crystal, symmetry, system, experiment, theory, remark, highest Γ-point phonon frequency [cm-1]
thortveitite-type In2O7Si2, -, +1% uniaxial strain parallel to [001], unstrained In2O7Si2 (C2/m): highest zone-centre phonon 1175 cm⁻¹ (infrared spectroscopy), PBEsol, without LO-TO splitting, 1127
AlInIr6, "P4/mmm, no. 123", -, -, PBEsol, without LO-TO splitting, 284